Simulation summary

## Si5GeN8 [Pm], C substituting for N (site 8 of 8), 6.25% C
HSE06@PBE results
computed maximum bandgap in the neighbourhood of the Fermi energy: 2.990 eV
computed energy separation between the highest filled and lowest empty states: 1.932 eV
total spin magnetic moment of the cell: 1 μ_B
maximum atom-resolved spin moment: 0.227 μ_B

## Ti₂TaW₃ intermetallic [No. 156]
DFT-PBEsol results
DOS within ~0.2 eV of EF: 1.067 states/eV per atom
shear modulus (VRH average): 79.74 GPa
E_Hill: 213.9 GPa
elastic stiffness constant C11: 328.4 GPa
elastic stiffness constant C12: 186.1 GPa
elastic stiffness constant C13: 166.7 GPa

## BiSbTe3, neutral Te vacancy (next to 1 Bi and 2 Sb) in a sheet, 20-atom cell
DFT-PBEsol results
remark: doubtful
CBM depth below vacuum: 4.37 eV

## Cd2SeTe [Cm], Sb substituting for Se (site 3 of 3), 16.7% Sb
DFT-PBE results
unit-cell parameter a: 15.06 Å
unit-cell edge length b: 4.518 Å
c-axis length: 13.01 Å
⟨dNN⟩ (dopant site, 4-fold coordination): 2.798 Å
change in average atomic volume: 1.422 %

## europium germanide EuGe₂ [No. 191], (11-20) surface, 11.0 Å film
DFT-PBE results
vacuum work function: 3.52 eV

## indium aluminum gallium nitride In₃Al₂GaN₆ [No. 8], (010) surface, 5.0 Å film
PBE0@PBE results
computed lowest direct band-gap energy E_dir: 2.316 eV

## TiCo₆Si₃Ge₃ [No. 156]
DFT (LDA) results
remark: doubtful: it includes the strain energy of another functional's geometry
energy relative to the composition-weighted average of TiCo₆Ge₆ and TiCo₆Si₆ in their P6/mmm forms: 14.07 meV/atom

## L10 NiPt
DFT-PBEsol results
spin polarisation of the electronic states near the Fermi level: -36.89 %
shear modulus (VRH average): 106.4 GPa
E_Hill: 279.7 GPa
maximum atom-resolved spin moment: 0.729 μ_B
expt.: Ni0.5Pt0.5 (alloy, Fm-3m): ordered moment 0.28 μB (for Ni, magnetic diffuse neutron scattering)

## barium zirconium oxide BaZrO₂ [No. 160], (11-20) surface, 7.5 Å film
DFT-PBEsol results
remark: doubtful: it includes the strain energy of another functional's geometry
surface energy: 0.21 J m⁻²

## TaW3 [Fm-3m]
DFT-PBEsol results
DOS within ~0.2 eV of EF: 0.388 states/eV per atom
average Fermi velocity: 7.758 10⁵ m/s

## potassium thallium titanium fluoride KTlTiF₆ [No. 156]
PBE0 results
remark: doubtful: it includes the strain energy of another functional's geometry
energy relative to the composition-weighted average of K₂TiF₆ and Tl₂TiF₆ in their P-3m1 forms: 5.016 meV/atom

## MoGe [P6/mmm], (10-10) surface, 6.2 Å film
DFT-PBE results
vacuum work function: 4.31 eV

## Al2TaVO8 [Cm], neutral Al vacancy (site 1 of 2), 36-atom cell
PBEsol+U results
total spin magnetic moment of the cell: 1 μ_B

## Bi₃Sb₃Se₃Te₂S₄, nanosheet
DFT (r2SCAN) results
remark: doubtful
CBM depth below vacuum: 4.69 eV

## WGeSi [No. 123], (110) surface, 6.9 Å film
DFT-PBE results
remark: doubtful
DOS within ~0.2 eV of EF: 0.644 states/eV per atom

## Pt₂CdSn intermetallic [No. 187]
DFT-PBE results
DOS within ~0.4 eV of EF: 0.351 states/eV per atom